At the HSE level, magnesium zirconate (MgZrO₃) (R3c) shows a calculated lowest direct bandgap of 6.46 eV and a bandgap calculated with spin–orbit coupling (SOC) of 6.44 eV. At the HSE level, barium trisulfide (BaS₃) (P4̄2₁m) shows a calculated lowest direct bandgap of 2.47 eV and a bandgap calculated with spin–orbit coupling (SOC) of 2.45 eV. In the lab, BaS3 (P-421m) shows an optical gap of 2.6 eV (give or take 0.1, at room temperature, from a Tauc plot of transmittance, on a polycrystalline film) and a band gap of 2.51 eV (nanostructure, diffuse reflectance).